{"formula": "magnetite (Fe₃O₄)", "sg": "Fd3̄m, cubic", "xc": "PBEsol", "cell volume per atom [Å^3/atom]": 10.1, "measured": "volume = 10.58 Å³/atom (diffraction)"}
{"formula": "NbMn₂ Laves phase", "xc": "BLYP", "cell volume per atom [Å^3/atom]": 13.8}
{"formula": "zinc-blende CdS", "sg": "F4̄3m, cubic", "xc": "rev-vdW-DF2", "cell volume per atom [Å^3/atom]": 25.4, "measured": "volume = 24.81 Å³/atom (diffraction)"}
{"formula": "coulsonite (FeV₂O₄)", "xc": "PBEsol", "cell volume per atom [Å^3/atom]": 10.2, "measured": "volume = 10.79 Å³/atom (diffraction)"}
{"formula": "orthorhombic LaAu", "sg": "Pnma, orthorhombic", "xc": "r2SCAN+rVV10", "cell volume per atom [Å^3/atom]": 27.1}
{"formula": "orthorhombic CrCl₂", "sg": "Pnnm, orthorhombic", "xc": "revPBE", "remark": "it relaxed far from the starting structure", "cell volume per atom [Å^3/atom]": 44.2, "measured": "volume = 22.88 Å³/atom (diffraction)"}
{"formula": "cubic Laves phase ZrCo₂", "xc": "B3LYP", "cell volume per atom [Å^3/atom]": 15.5, "measured": "volume = 13.89 Å³/atom (diffraction)"}
{"formula": "kamiokite (Fe₂Mo₃O₈)", "xc": "MS2", "cell volume per atom [Å^3/atom]": 11.1, "measured": "volume = 11.16 Å³/atom (diffraction)"}
{"formula": "cubic RbBH4", "sg": "F-43m", "xc": "vdW-DF2", "cell volume per atom [Å^3/atom]": 14.3}
{"formula": "Li2MoO4", "sg": "R-3", "xc": "PBE+U", "cell volume per atom [Å^3/atom]": 14.0, "measured": "volume = 13.49 Å³/atom (150 K, diffraction)"}
{"formula": "tetragonal PbTiO₃", "xc": "B3LYP", "remark": "it relaxed far from the starting structure", "cell volume per atom [Å^3/atom]": 14.4, "measured": "volume = 12.62 Å³/atom (298 K, diffraction)"}
{"formula": "defect chalcopyrite HgIn2Te4", "sg": "I-4", "xc": "BLYP", "cell volume per atom [Å^3/atom]": 41.1, "measured": "volume = 33.81 Å³/atom (diffraction)"}
{"formula": "orthorhombic YF₃", "xc": "PET-OMATPES (a learned potential that was trained on r2SCAN), at its own relaxed structure and not DFT's", "cell volume per atom [Å^3/atom]": 11.9, "measured": "volume = 11.96 Å³/atom (diffraction)"}
{"formula": "monoclinic Tl₂Hg₃S₄", "sg": "C2/c, monoclinic", "xc": "BEEF-vdW", "remark": "it relaxed far from the starting structure", "cell volume per atom [Å^3/atom]": 31.0, "measured": "volume = 25.07 Å³/atom (293 K, diffraction)"}
{"formula": "antifluorite K2O", "sg": "Fm-3m", "xc": "revPBE+D3", "cell volume per atom [Å^3/atom]": 21.8, "measured": "volume = 22.22 Å³/atom (diffraction)"}
{"formula": "orthorhombic CsLiSO₄", "sg": "Pnma, orthorhombic", "xc": "optB86b-vdW", "cell volume per atom [Å^3/atom]": 16.0, "measured": "volume = 16.19 Å³/atom (diffraction)"}
{"formula": "β-FeSe", "sg": "P4/nmm, tetragonal", "xc": "r2SCAN+D4", "cell volume per atom [Å^3/atom]": 21.4, "measured": "volume = 19.65 Å³/atom (293 K, diffraction)"}
{"formula": "full-Heusler Ru₂VSi", "xc": "BLYP", "cell volume per atom [Å^3/atom]": 13.6}
{"formula": "fluorite-type LaH₂", "sg": "Fm3̄m, cubic", "xc": "r2SCAN", "cell volume per atom [Å^3/atom]": 15.2, "measured": "volume = 15.09 Å³/atom (diffraction)"}
{"formula": "orthorhombic CsNbB₂O₆", "sg": "Pmn2₁, orthorhombic", "xc": "vdW-DF-cx", "cell volume per atom [Å^3/atom]": 14.7, "measured": "volume = 14.58 Å³/atom (diffraction)"}
{"formula": "vacancy-ordered double perovskite Cs₂SnI₆", "xc": "HSE06", "cell volume per atom [Å^3/atom]": 47.5, "measured": "volume = 43.67 Å³/atom (293 K, diffraction)"}
{"formula": "zinc-blende GaSb", "sg": "F4̄3m, cubic", "xc": "RPBE", "cell volume per atom [Å^3/atom]": 31.0}
{"formula": "marcasite RuP₂", "xc": "revTPSS", "cell volume per atom [Å^3/atom]": 14.3, "measured": "volume = 14.42 Å³/atom (diffraction)"}
{"formula": "hexagonal Na₃Sb", "xc": "vdW-DF2", "cell volume per atom [Å^3/atom]": 30.4, "measured": "volume = 29.48 Å³/atom (diffraction)"}
{"formula": "trigonal SrCd₂Sb₂", "sg": "P3̄m1, trigonal", "xc": "BEEF-vdW", "cell volume per atom [Å^3/atom]": 32.3, "measured": "volume = 30.04 Å³/atom (diffraction)"}
{"formula": "Nb4AlC3", "sg": "P63/mmc", "xc": "optB88-vdW", "cell volume per atom [Å^3/atom]": 13.1}
{"formula": "half-Heusler LiCdP", "sg": "F-43m", "xc": "r2SCAN+D3", "cell volume per atom [Å^3/atom]": 18.4}
{"formula": "stibnite Sb₂S₃", "sg": "Pnma, orthorhombic", "xc": "B3LYP", "cell volume per atom [Å^3/atom]": 30.8, "measured": "volume = 24.25 Å³/atom (173 K, diffraction)"}
{"formula": "orthorhombic BaZn₂As₂", "xc": "r2SCAN+D3", "cell volume per atom [Å^3/atom]": 22.7, "measured": "volume = 23.19 Å³/atom (diffraction)"}
{"formula": "K2CuNbS4", "sg": "Fddd", "xc": "HSE06+D3", "cell volume per atom [Å^3/atom]": 24.4, "measured": "volume = 26.50 Å³/atom (diffraction)"}
{"formula": "C14 YOs₂", "sg": "P6₃/mmc, hexagonal", "xc": "r2SCAN", "cell volume per atom [Å^3/atom]": 17.9}
{"formula": "orthorhombic Cs₂CdSn₃Se₈", "sg": "P2₁2₁2₁, orthorhombic", "xc": "HSE06", "cell volume per atom [Å^3/atom]": 37.2, "measured": "volume = 33.44 Å³/atom (293 K, diffraction)"}